Calculated properties

When RbKMn2Cl6 [Cmmm, no. 65] is calculated with r2SCAN+rVV10, the largest local spin magnetic moment μ_spin is 4.550 μ_B.
When a neutral missing sulfur atom (site 2 of 2) in Mg3S2Se [Cc, no. 9] (supercell of 48 atoms) is calculated with HSE, the average nearest-neighbor outward relaxation at the defect site is -0.202 Å and the max. displacement of host atoms is 0.250 Å.
We ran r²SCAN on Sc10Sn3Sb3 [P31m, no. 157] and found that its density of electronic states g(E) within roughly 0.4 eV on either side of the Fermi level is 0.754 states/eV per atom.
We ran MACE-MPA-0 (machine-learned potential) on a neutral tin antisite on the silver site in Au9Ag2Sn [P4/mmm, no. 123] (24-atom supercell, elemental reference states) and found that its formation energy is 0.03 eV.
When ZrAgPdSn [F-43m, no. 216] is calculated with GGA-PBEsol, the volume per atom is 18.2 Å³ per atom.
We ran r²SCAN on a phosphorus substitutional on nitrogen in Hf2ZrAgN [P2/m, no. 10] (1 out of 6) and found that its density of electronic states g(E) within roughly 0.4 eV on either side of the Fermi level is 0.551 states/eV per atom.
When the (110) surface of ZrCo2Al [Fm-3m] (6.4 Å film) is calculated with LDA (remark: doubtful), the density of electronic states g(E) within roughly 0.2 eV on either side of the Fermi level is 0.719 states/eV per atom.
We ran HSE on a tungsten substitutional on molybdenum (next to 8 Ta) in Ta5Mo4 [P-3m1, no. 164] (1 out of 16) and found that its density of electronic states g(E) within roughly 0.4 eV on either side of the Fermi level is 0.664 states/eV per atom.
We ran GGA-PBEsol on a tin substitutional on gallium in BaGa [I4/mmm, no. 139] (25% Sn-doped) (remark: doubtful: the cells may differ in a second way, such as a distortion that only some of them made, so their differences needn't come from the stated change) and found that its density of electronic states g(E) within roughly 0.4 eV on either side of the Fermi level is 0.674 states/eV per atom.
We ran GGA-PBEsol on Pd substituting for Ru in CaRuRhC2 [I-4m2] (1 in 5) and found that its substitution energy is 0.63 eV.
We ran OFR2 on a neutral Ti vacancy (15-fold site) in Ti7Nb3Ga3Sb3 [P-62m] (32-atom cell, from the pure elements) (remark: doubtful: it includes the strain energy of another functional's geometry) and found that its formation energy is 1.60 eV.
Experiment gives TiSi (Pnma) a Young's modulus of 255 GPa (polycrystal, nanoindentation at 50 mN). When TiSi [C2/c] is calculated with r²SCAN, the density of electronic states g(E) within roughly 0.4 eV on either side of the Fermi level is 0.434 states/eV per atom, the Hill-averaged shear modulus GH is 99.30 GPa, the polycrystalline Young's modulus (Hill) is 245.3 GPa, the ν (Hill average) is 0.235, the isotropic aggregate VP is 8.188 km/s and the speed of sound (shear waves, polycrystal) is 4.820 km/s.
When a neutral Pt-on-Rh antisite in La3Rh2PtSn3 [P31m] (27-atom cell, from the pure elements) is calculated with PET-MAD-S 1.6 (machine-learned potential), the formation energy is -0.67 eV.
When the MgHfZrPd (110) surface [P4mm, no. 99] (13.8 Å thick layer) is calculated with HSE, the computed bandgap is 0.00 eV.
We ran PET-OMAD-S (machine-learned potential) on S substituting for P (site 2 of 2) in ZrP [R3m] (1 in 14) and found that its substitution energy is -0.48 eV.
When Zr3TaTe8 [R-3m] is calculated with rVV10, the elastic stiffness constant C33 is 42.64 GPa, the elastic stiffness constant C44 is 5.13 GPa and the ν (Hill average) is 0.305.
When the RuIrCu (101) surface [P4/nmm, no. 129] (10.4 Å thick layer) is calculated with r2SCAN+D3(BJ)-ATM, the density of electronic states g(E) within roughly 0.2 eV on either side of the Fermi level is 0.943 states/eV per atom.
We ran r²SCAN on a (110) slab of Co5Pt4 (~11 Å thick ({100} of the parent cubic lattice)) and found that its density of electronic states g(E) within roughly 0.2 eV on either side of the Fermi level is 0.828 states/eV per atom, its spin polarization ratio near the Fermi energy is -64.97 % and its largest local spin magnetic moment μ_spin is 2.140 μ_B.
We ran GGA-PBEsol on the (11-20) surface of CoAuIn [P3m1] (4.4 Å film) and found that its density of electronic states g(E) within roughly 0.2 eV on either side of the Fermi level is 0.971 states/eV per atom, its spin polarization ratio near the Fermi energy is -63.11 % and its largest local spin magnetic moment μ_spin is 1.681 μ_B.
We ran r2SCAN+D3(BJ)-ATM on Zr2VC [P63/mmc, no. 194] and found that its volume per atom is 16.5 Å³ per atom.
We ran HISS on a carbon substitutional on nitrogen in SrIrBN [P4/nmm, no. 129] (1 out of 8) and found that its density of electronic states g(E) within roughly 0.4 eV on either side of the Fermi level is 0.282 states/eV per atom.
When a selenium substitutional in rhombohedral graphite (carbon) [R-3m, no. 166] (1 out of 50) is calculated with PET-OMat-S (machine-learned potential) (remark: doubtful: it includes the strain energy of another functional's geometry), the substitution energy is 5.12 eV.
When the Ru4Rh3 (0001) surface [P63/m, no. 176] (4.3 Å thick layer) is calculated with r²SCAN, the surface energy per unit area is 2.51 J/m².
When Hf2CrIn [P4/mmm, no. 123] is calculated with HSE, the density of electronic states g(E) within roughly 0.4 eV on either side of the Fermi level is 0.427 states/eV per atom.
We ran HSEsol on the (11-20) surface of Nb4AuSiC2 [P-6m2] (7.9 Å film) and found that its density of electronic states g(E) within roughly 0.2 eV on either side of the Fermi level is 0.384 states/eV per atom.
We ran GGA-PBEsol on a neutral missing nickel atom (next to 3 Ge) in La2Ni2GeSi [P-6m2, no. 187] (24-atom supercell, elemental reference states) and found that its formation energy is 1.04 eV.
When the Co5Pd (110) surface [P4/mmm, no. 123] (5.4 Å thick layer) is calculated with AM05 (remark: doubtful: it includes the strain energy of another functional's geometry), the surface energy per unit area is 2.81 J/m².
When BiPS [P1, no. 1] is calculated with rVV10 (remark: doubtful: it relaxed to a cell whose proportions differ from the given one's by over 8%), the volume per atom is 26.3 Å³ per atom.
When a phosphorus substitutional on sulfur (next to 1 Cd and 3 Mg) in Mg3Cd4S4Se3 [P1, no. 1] (1 out of 8) is calculated with WC (remark: doubtful: it includes the strain energy of another functional's geometry), the substitution energy is 3.22 eV.
When a neutral As-on-Ca antisite in CaScAsO [Pmma] (32-atom cell) is calculated with r²SCAN, the average nearest-neighbor outward relaxation at the defect site is 0.037 Å and the max. displacement of host atoms is 0.163 Å.
We ran GAM on a neutral missing indium atom in NiAuIn4 [P4/mmm, no. 123] (supercell of 24 atoms) and found that its density of electronic states g(E) within roughly 0.4 eV on either side of the Fermi level is 0.411 states/eV per atom.
We ran GGA-PBEsol on the GeSi5 (010) surface [P21/m, no. 11] (3.9 Å thick hydrogen-passivated film) and found that its electron affinity is 2.99 eV.